Simulation summary

HSE06 gives Sr4PdO6 in R-3c an electronic permittivity of 4.28, a refractive index of 2.07, a birefringence of 0.052, a reflectance below the gap of 0.121 and an electronic polarisability of 20.3 Å³ per formula unit. HSE06 gives BaGd2O4 in Fd-3m an electronic permittivity of 3.55, a refractive index of 1.89, a birefringence of 0.000, a reflectance below the gap of 0.094 and an electronic polarisability of 14.1 Å³ per formula unit. HSE06 predicts that La<sub>4</sub>N<sub>2</sub>Se<sub>3</sub> in No. 15 has an electronic permittivity of 6.44, a refractive index of 2.54, a birefringence of 0.065, a reflectance below the gap of 0.189 and an electronic polarisability of 34.9 Å³ per formula unit. HSE06 predicts that C<sub>6</sub>H<sub>15</sub>BrN<sub>3</sub>NaO<sub>3</sub> in No. 159 has an electronic permittivity of 2.62, a refractive index of 1.62, a birefringence of 0.030, a reflectance below the gap of 0.056 and an electronic polarisability of 20.2 Å³ per formula unit. r²SCAN predicts that Rb2O2 in Immm has an electronic permittivity of 2.57, an ionic permittivity of 3.04, a refractive index of 1.60, a birefringence of 0.076, a reflectance below the gap of 0.054 and an electronic polarisability of 7.24 Å³ per formula unit. HSE06 predicts that Fe<sub>2</sub>AsP<sub>3</sub> in No. 6 has an electronic permittivity of 15.3, a refractive index of 3.92, a birefringence of 0.079, a reflectance below the gap of 0.352 and an electronic polarisability of 15.6 Å³ per formula unit. HSE06 predicts that the strontium lutetium oxide Sr<sub>3</sub>Lu<sub>4</sub>O<sub>9</sub> in No. 155 has an electronic permittivity of 3.52, a refractive index of 1.88, a birefringence of 0.029, a reflectance below the gap of 0.093 and an electronic polarisability of 26.7 Å³ per formula unit. HSE06 gives C12H8Cl2MnN4 in P21/c an electronic permittivity of 2.89, a refractive index of 1.70, a birefringence of 0.292, a reflectance below the gap of 0.067 and an electronic polarisability of 28.7 Å³ per formula unit. r²SCAN predicts that SrGa2P2 in R-3m has an electronic permittivity of 10.7, an ionic permittivity of 5.32, a refractive index of 3.28, a birefringence of 0.142, a reflectance below the gap of 0.283 and an electronic polarisability of 20.4 Å³ per formula unit. r²SCAN gives rock-salt caesium fluoride in No. 225 an electronic permittivity of 2.27, an ionic permittivity of 6.09, a refractive index of 1.51, a birefringence of 0.000, a reflectance below the gap of 0.041 and an electronic polarisability of 3.87 Å³ per formula unit. In experiments on CsF (Fm-3m), the electronic permittivity is 2.2 and the refractive index is 1.478 (cubic, at 589 nm, 298 K). r2SCAN and r2SCAN+rVV10 gives InSbS in No. 8 an electronic permittivity of 10.4, an ionic permittivity of 5.90, a refractive index of 3.23, a birefringence of 0.492, a reflectance below the gap of 0.278 and an electronic polarisability of 15.1 Å³ per formula unit. HSE06 gives silver tetrafluoroaurate (AgAuF<sub>4</sub>) in No. 70 an electronic permittivity of 2.87, a refractive index of 1.69, a birefringence of 0.285, a reflectance below the gap of 0.066 and an electronic polarisability of 8.27 Å³ per formula unit. HSE06 gives the cesium tantalum sulfide Cs<sub>3</sub>TaS<sub>4</sub> in No. 62 an electronic permittivity of 3.43, a refractive index of 1.85, a birefringence of 0.015, a reflectance below the gap of 0.089 and an electronic polarisability of 30.2 Å³ per formula unit. HSE06 gives the europium thulium copper sulfide EuTmCuS<sub>3</sub> in No. 63 an electronic permittivity of 6.27, a refractive index of 2.50, a birefringence of 0.113, a reflectance below the gap of 0.184 and an electronic polarisability of 18.9 Å³ per formula unit. HSE06 predicts that Ag<sub>3</sub>SbO<sub>4</sub> in No. 91 has an electronic permittivity of 5.01, a refractive index of 2.24, a birefringence of 0.005, a reflectance below the gap of 0.146 and an electronic polarisability of 15.2 Å³ per formula unit. r²SCAN gives germanium(IV) sulfide (GeS<sub>2</sub>) in No. 122 an electronic permittivity of 5.32, an ionic permittivity of 2.72, a refractive index of 2.31, a birefringence of 0.045, a reflectance below the gap of 0.156 and an electronic polarisability of 10.2 Å³ per formula unit. Experiment gives GeS2 (amorphous) a refractive index of 2.2 (at 589 nm). r²SCAN gives the silver scandium selenide AgScSe<sub>2</sub> in No. 164 an electronic permittivity of 10.2, an ionic permittivity of 13.2, a refractive index of 3.20, a birefringence of 0.048, a reflectance below the gap of 0.274 and an electronic polarisability of 15.7 Å³ per formula unit. r2SCAN and HSE06 predicts that the lanthanum silver oxide LaAg<sub>2</sub>O<sub>4</sub> in No. 15 has an electronic permittivity of 6.88, an ionic permittivity of 8.26, a refractive index of 2.62, a birefringence of 0.428, a reflectance below the gap of 0.201 and an electronic polarisability of 15.3 Å³ per formula unit. HSE06 predicts that BiMo<sub>2</sub>O<sub>7</sub>(O<sub>3</sub>) in No. 11 has an electronic permittivity of 4.05, a refractive index of 2.01, a birefringence of 0.269, a reflectance below the gap of 0.113 and an electronic polarisability of 22.0 Å³ per formula unit. HSE06 predicts that W2Se3S in P-6m2 has an electronic permittivity of 11.1, a refractive index of 3.34, a birefringence of 1.288, a reflectance below the gap of 0.290 and an electronic polarisability of 22.1 Å³ per formula unit. r²SCAN gives MgBeSe2 in I-42d an electronic permittivity of 4.94, an ionic permittivity of 2.65, a refractive index of 2.22, a birefringence of 0.007, a reflectance below the gap of 0.144 and an electronic polarisability of 11.6 Å³ per formula unit. r2SCAN+U and HSE06 gives Na<sub>2</sub>CrH<sub>2</sub>F<sub>8</sub> in No. 12 an electronic permittivity of 2.12, an ionic permittivity of 3.63, a refractive index of 1.46, a birefringence of 0.018, a reflectance below the gap of 0.035 and an electronic polarisability of 9.14 Å³ per formula unit. r²SCAN predicts that BaTa2O6 in Pmma (remark: has imaginary modes) has an electronic permittivity of 4.63, a refractive index of 2.15, a birefringence of 0.215, a reflectance below the gap of 0.134, an electronic polarisability of 16.6 Å³ per formula unit and a highest polar longitudinal frequency of 922 cm-1. HSE06 gives rhombohedral caesium germanium chloride in No. 160 an electronic permittivity of 3.74, a refractive index of 1.93, a birefringence of 0.043, a reflectance below the gap of 0.101 and an electronic polarisability of 17.5 Å³ per formula unit. HSE06 gives Bi(SO<sub>4</sub>)F in No. 12 an electronic permittivity of 3.05, a refractive index of 1.75, a birefringence of 0.046, a reflectance below the gap of 0.074 and an electronic polarisability of 9.96 Å³ per formula unit. HSE06 gives 6H-strontium manganese trioxide an electronic permittivity of 5.81, a refractive index of 2.41, a birefringence of 0.203, a reflectance below the gap of 0.171 and an electronic polarisability of 8.38 Å³ per formula unit. In the lab, SrMnO3 (cubic perovskite, Pm-3m) shows an electronic permittivity of 7.6 (ceramic, 300 K, infrared reflectivity above the phonon frequencies). r²SCAN gives the strontium platinum sulfide SrPt<sub>2</sub>S<sub>4</sub> in No. 11 an electronic permittivity of 8.57, an ionic permittivity of 16.8, a refractive index of 2.93, a birefringence of 0.457, a reflectance below the gap of 0.241 and an electronic polarisability of 25.8 Å³ per formula unit. r²SCAN predicts that BeB2C2 in Pmmn has an electronic permittivity of 8.17, an ionic permittivity of 1.87, a refractive index of 2.86, a birefringence of 0.574, a reflectance below the gap of 0.232 and an electronic polarisability of 6.54 Å³ per formula unit. r²SCAN predicts that MgSc2F8 in C2/m has an electronic permittivity of 2.35, an ionic permittivity of 5.44, a refractive index of 1.53, a birefringence of 0.092, a reflectance below the gap of 0.044 and an electronic polarisability of 9.60 Å³ per formula unit. r2SCAN and r2SCAN+rVV10 gives Al2Te5 in I4/m an electronic permittivity of 11.1, an ionic permittivity of 8.31, a refractive index of 3.33, a birefringence of 0.789, a reflectance below the gap of 0.289 and an electronic polarisability of 41.0 Å³ per formula unit. HSE06 predicts that the calcium molybdenum nitride Ca<sub>3</sub>MoN<sub>3</sub> in No. 63 has an electronic permittivity of 9.82, a refractive index of 3.13, a birefringence of 0.223, a reflectance below the gap of 0.266 and an electronic polarisability of 20.3 Å³ per formula unit. HSE06 gives Bi<sub>3</sub>(TeO<sub>6</sub>)(BO<sub>3</sub>) in No. 173 an electronic permittivity of 4.52, a refractive index of 2.13, a birefringence of 0.003, a reflectance below the gap of 0.130 and an electronic polarisability of 25.4 Å³ per formula unit.